First-principles data

Within PET-OMat-S (machine-learned potential), CuNb2O6 (C2/m) (remark: not the ground state; without LO-TO splitting) is found to have a highest Γ-point phonon frequency of 833 cm⁻¹.

Within r²SCAN, Ti<sub>3</sub>Cu<sub>4</sub> (I4/mmm) is found to have a total magnetic moment per atom of 0.1 μB per atom.

CaO (Pm-3m) (at 4 GPa) was studied in SCAN+rVV10, where its computed band gap E<sub>g</sub> equals 3.2 eV. Measurements on CaO (Fm-3m) at ambient pressure find a band gap of 7.03 eV.

Within r²SCAN, Na<sub>2</sub>AgCl (Cmcm) is found to have a computed band gap E<sub>g</sub> of 0.0 eV.

M-type lutetium tantalate (-0.5% equibiaxial strain in (001)) was studied in r²SCAN, where its volume per atom equals 12 Å3/atom. In the lab, unstrained LuTaO4 (P2/c) shows a volume of 11.92 Å³/atom (diffraction).

ZrCrIr6 (P4/mmm) was studied in MACE-MPA-0 (machine-learned potential), where its Hill-averaged shear modulus G<sub>H</sub> equals 173.6 GPa, its isotropic Young's modulus in the Voigt–Reuss–Hill (VRH) scheme equals 435.4 GPa, its single-crystal elastic constant C11 equals 530.4 GPa, its single-crystal elastic constant C12 equals 143.9 GPa, its single-crystal elastic constant C13 equals 210.7 GPa and its single-crystal elastic constant C33 equals 463.9 GPa.

Within HSE12s, Au<sub>4</sub>Ag<sub>2</sub>Cd<sub>3</sub> (C2/m) (-2.4% equibiaxial strain in (010)) (remark: doubtful: the k-mesh, or the interpolation on it, may be too coarse) is found to have a volume per atom of 19 Å3/atom.

Within DD-r2SCANH, Sr<sub>4</sub>Ga<sub>6</sub>O<sub>12</sub>S (I-43m) is found to have a computed lowest direct band-gap energy E<sub>dir</sub> of 5.248 eV and a median photon energy hν for optical transitions of 11.94 eV.